rVV10 predicts that Sn$_{2}$NbTe$_{2}$ (tin niobium telluride) [I4/mmm] has a cell volume per atom of 26.6 Å³ per atom. vdW-DF-cx gives MgZn$_{2}$F$_{6}$ (magnesium zinc fluoride) [P-31m] (at 12 GPa) a cell volume per atom of 10.4 Å³ per atom. DFT-r2SCAN gives the Y-Ni-Mg compound Y$_{2}$NiMg [P4/mmm] a cell volume per atom of 23.5 Å³ per atom. PET-MAD-S 1.6 (machine-learned potential) predicts that BaCu$_{2}$Si (barium copper silicide) [P6$_{3}$/mmc] has a cell volume per atom of 21.3 Å³ per atom. DFT (LDA) gives NO$_{2}$ [P-1] a cell volume per atom of 10.8 Å³ per atom. When NO2 (P21/c) is measured, the volume is 13.54 Å³/atom (228 K, diffraction). DFT-PBEsol gives Na$_{2}$LiSb (sodium lithium antimonide) [F-43m] a cell volume per atom of 22.8 Å³ per atom. HSEsol predicts that the Ti-Rh-In compound TiRh$_{2}$In [P4/mmm] has a cell volume per atom of 15.1 Å³ per atom. TM predicts that KLiNb$_{2}$O$_{6}$ (potassium lithium niobium oxide) [R3] has a cell volume per atom of 12.4 Å³ per atom. DFT-PBEsol gives Cu2PbGeCl6 [R-3] a cell volume per atom of 24.9 Å³ per atom. PET-OMAD-S (machine-learned potential) predicts that In$_{3}$AlAs$_{4}$ (indium aluminum arsenide) [Pmm2] has a cell volume per atom of 26.8 Å³ per atom. PBE0-1/3 gives SiGe [P6$_{3}$mc] a cell volume per atom of 21.2 Å³ per atom. PET-OMat-S (machine-learned potential) gives Cu2HgBrCl2I [P1] (+0.8% biaxial strain in the (001) plane) a cell volume per atom of 28.8 Å³ per atom. vdW-DF-cx gives the Mg-Cd-Ag compound MgCdAg$_{2}$ [Fm-3m] a cell volume per atom of 18.2 Å³ per atom. Experimentally, it has a volume of 18.29 Å³/atom (diffraction). DFT-HSE06 predicts that TiNb$_{3}$B$_{4}$ (titanium niobium boride) [Cm] has a cell volume per atom of 11.1 Å³ per atom. optB88-vdW gives Cs2MoOF5 [I4mm] a cell volume per atom of 19.9 Å³ per atom. SevenNet-0 (machine-learned potential) predicts that ZnMoN$_{2}$ (zinc molybdenum nitride) [P6$_{3}$/mmc] ((0001)-plane biaxial strain: +1%) has a cell volume per atom of 9.8 Å³ per atom. r2SCAN+rVV10 predicts that the Sc-Pd-Ru compound Sc$_{3}$Pd$_{2}$Ru [P4/mmm] has a cell volume per atom of 17.1 Å³ per atom. DFT-PBEsol gives MgCdZn$_{2}$S$_{4}$ (magnesium cadmium zinc sulfide) [Cm] ((001)-plane biaxial strain: +2.4%) a cell volume per atom of 21.7 Å³ per atom. r2SCAN+D3(BJ) predicts that KLiPdCl$_{6}$ (potassium lithium palladium chloride) [P312] has a cell volume per atom of 25.8 Å³ per atom. DFT-PBEsol predicts that white tin (Sn) has a cell volume per atom of 26.9 Å³ per atom. When it is measured, the volume is 27.06 Å³/atom (298 K, diffraction). DFT-PBEsol predicts that RhCo3Al4 [P4/mmm] has a cell volume per atom of 11.7 Å³ per atom. r2SCAN+rVV10 predicts that the Nb-Mn-Sn compound Nb$_{2}$Mn$_{3}$Sn [R-3m] has a cell volume per atom of 15.5 Å³ per atom. DFT (LDA) gives RuB (ruthenium boride) [P-6m2] a cell volume per atom of 9.8 Å³ per atom. SevenNet-0+D3(BJ) (machine-learned potential) gives TaNb$_{2}$Se$_{6}$H$_{3}$ [Cm] a cell volume per atom of 18.2 Å³ per atom.